Computed values

HfTa4W2C7 (R3m, no. 160), +0.75% biaxial strain in the (0001) plane by r2SCAN -> density of states within about 0.4 eV of the Fermi level 0.329 states/eV per atom, energy relative to the unstrained cell 2.070 meV/atom, mean in-plane stress, positive in tension 4.271 GPa
PbSnO3 (P4/mbm) by PBE -> formation energy -1.4 eV per atom
CrTiHfN3 (P3m1, no. 156) by PBE -> magnetic moment 0.3 μB per atom
NbWS4, free-standing 2D crystal, +1% uniaxial strain in its plane, at right angles to a shortest lattice vector by PBEsol -> density of states within about 0.2 eV of the Fermi level 0.449 states/eV per atom, energy relative to the unstrained cell 0.936 meV/atom, uniaxial stress, positive in tension 1.147 N/m
cubic germanium monotelluride, +3% biaxial strain in the (001) plane by PBEsol (remark: doubtful) -> energy relative to the unstrained cell 21.89 meV/atom
ordered In0.75Ga0.25S (P3m1, no. 156) by LDA -> electron effective mass 0.12 electron masses
Cs2NaBiI6 (Fm-3m, no. 225), +1.5% biaxial strain in the (111) plane by PBE (remark: doubtful) -> hole mass (harmonic mean over directions) 1.083 m_e
Y2ScAlN4 (R3m, no. 160) by RPBE -> calculated smallest direct gap 1.207 eV
Sn4Ge3 (C2/m, no. 12), -1.2% biaxial strain in the (010) plane by PBE -> lattice constant a 13.29 Å, lattice constant b 4.439 Å, lattice constant c 6.656 Å, density 6.515 g/cm³, mean distance to the nearest neighbour 2.913 Å, shortest distance from Sn to its first shell of neighbours 2.942 Å
Y2Sc3InN6 (P3m1, no. 156) by PBEsol -> density 5.690 g/cm³, mean distance to the nearest neighbour 2.295 Å, lattice constant a 3.289 Å, lattice constant c 15.94 Å, mean distance from the In site to its 6 nearest neighbours 2.330 Å
SrMoN2 (P4/nmm), at 20 GPa by LDA -> density of states within about 0.2 eV of the Fermi level 0.765 states/eV per atom, spin polarisation near the Fermi level 6.14 %, largest spin moment on one atom 0.308 μB
Ge2Bi2STe4 (Cm, no. 8) by PET-OMAD-S (machine-learned potential) (remark: without LO-TO splitting) -> highest zone-center phonon 206 cm⁻¹
Zn4GeSiO8 (I-4, no. 82), +4.5% uniaxial strain along [100], other dimensions held by PBEsol -> energy relative to the unstrained cell 11.46 meV/atom, uniaxial stress, positive in tension 7.415 GPa
RuVO4 (Cmmm, no. 65), -1% biaxial strain in the (001) plane by PBEsol -> density of states within about 0.2 eV of the Fermi level 0.601 states/eV per atom, energy relative to the unstrained cell 3.080 meV/atom, mean in-plane stress, positive in tension -4.430 GPa
thallium metal (P6_3/mmc, no. 194) by RPBE -> resistivity times mean free path, ρλ (along c) 9.591 10⁻¹⁶ Ω m²
gamma′-trinickel aluminide, at 12 GPa by PBE -> density of states within about 0.2 eV of the Fermi level 0.875 states/eV per atom, mean Fermi velocity 2.429 10⁵ m/s, spin polarisation near the Fermi level -31.66 %, largest spin moment on one atom 0.224 μB; vs lab value: Ni3Al (cubic Cu3Au type (L1_2), Pm-3m) at ambient pressure: ordered moment 0.075 μB (for Ni, magnetisation)
h-boron nitride (P6_3/mmc, no. 194), at 4.5 GPa by rev-vdW-DF2 -> electron effective mass 0.41 electron masses
hexagonal gallium(III) phosphide, -1% biaxial strain in the (10-10) plane by CHGNet 0.3.0 (machine-learned potential) -> lowest optical phonon at the zone centre (negative if imaginary) 60.74 cm⁻¹
CoIr2GeSi4 (Pm, no. 6), at 12 GPa by PET-OMat-S (machine-learned potential) -> volume 14 Å³ per atom
AuInO2 (P4mm) by LDA -> density of states within about 0.2 eV of the Fermi level 0.609 states/eV per atom, mean Fermi velocity 2.238 10⁵ m/s
ordered Zr0.4Ti0.6N (R-3m, no. 166), +4.5% shear strain between [0001] and [1-100] by LDA -> density of states within about 0.2 eV of the Fermi level 0.372 states/eV per atom, energy relative to the unstrained cell 14.53 meV/atom, shear stress 10.34 GPa
stannic oxide (P3_221, no. 154) by PBEsol -> calculated band gap 1.7 eV; vs lab value: SnO2 (P42/mnm): band gap 3.7 eV (n-type)
BaSr2Ti3O9 (P-3m1, no. 164), -2% biaxial strain in the (0001) plane by PBE -> hole mass (harmonic mean over directions) 1.153 m_e, energy relative to the unstrained cell 12.05 meV/atom, mean in-plane stress, positive in tension -7.653 GPa
BiRuO3 (R3c, no. 161), +2% biaxial strain in the (11-20) plane by PBEsol -> volume 12 Å³ per atom
SrCr2Si2O8 (P-3c1) by PBE+U -> lattice constant a 5.257 Å, lattice constant c 16.37 Å
Ba2Ge (Pnma, no. 62) by PBE -> formation energy -0.5 eV per atom
Na5CoSO2 (P4/mmm, no. 123) by CHGNet 0.3.0 (machine-learned potential) -> volume 19 Å³ per atom; vs lab value: volume 18.92 Å³/atom (diffraction)
TaNbN2 (C2), -2.4% uniaxial strain along [100] by PBE -> volume 11 Å³ per atom
Cs2PbCdCl6 (P4/mmm), +0.5% biaxial strain in the (001) plane by WC -> electron effective mass 0.37 electron masses
Au10SnBi (C2, no. 5) by PBE -> volume 19 Å³ per atom
Hf4Si3Ge (P2/m) by PET-OMat-S (machine-learned potential) -> volume 18 Å³ per atom
Pt2Bi (P4/nmm, no. 129) by PET-OMAD-S (machine-learned potential) -> volume 19 Å³ per atom